| crystal | symmetry | case | measured | method | remark | result |
|---|---|---|---|---|---|---|
| AlMg2AgTe4 | I-42m | pressurized to 1.5 GPa | - | HSE06 hybrid DFT | doubtful: two programs disagree under PBEsol | lattice constant c 12.33 Å |
| TaSiC2 | R3m | - | - | r2SCAN meta-GGA | doubtful | lattice constant c 16.59 Å |
| tetragonal PbO | - | +1.5% uniaxial strain parallel to [001] | unstrained PbO (red, B10 type, P4/nmm): a = 3.99, c = 5.02 Å | r2SCAN+rVV10 | doubtful: the pseudopotential, basis or grid may have caused an error | lattice constant c 5.064 Å |
| Cu2CdSnTe4 | I-42m | +0.75% uniaxial strain along [100] | unstrained Cu2CdSnTe4 (I-42m): a = 6.198, c = 12.256 Å (powder); unstrained Cu2CdSnTe4 (stannite, I-42m): density 6.127 g/cm³ (300 K, X-ray) | r2SCAN meta-GGA | - | lattice constant c 12.34 Å; density 5.950 g/cm³; mean distance to the nearest neighbour 2.646 Å; shortest distance from Cu to its first shell of neighbours 2.587 Å; longest distance from Cu to its first shell of neighbours 2.588 Å; mean transverse strain -0.279 % |
| HgP2 | C2/m | - | - | DFT (PBEsol) | doubtful | lattice constant c 7.813 Å |
| Sc2O2Se | P-3m1 | - | - | DFT (PBEsol) | doubtful | lattice constant c 6.414 Å |
| Ba2LaRuO6 | R-3 | -2% uniaxial strain along [11-20] | - | HSE06 hybrid DFT | not the ground state | lattice constant c 14.83 Å; density 6.553 g/cm³; mean distance to the nearest neighbour 2.150 Å; shortest distance from Ba to its first shell of neighbours 2.762 Å; longest distance from Ba to its first shell of neighbours 3.215 Å; mean transverse strain 0.854 % |
| Al2ScN3 | I-4m2 | -0.75% uniaxial strain parallel to [100] | - | r2SCAN meta-GGA | - | lattice constant c 13.76 Å; density 3.346 g/cm³; mean distance to the nearest neighbour 1.938 Å; shortest distance from N to its first shell of neighbours 1.909 Å; longest distance from N to its first shell of neighbours 2.074 Å; mean transverse strain 0.195 % |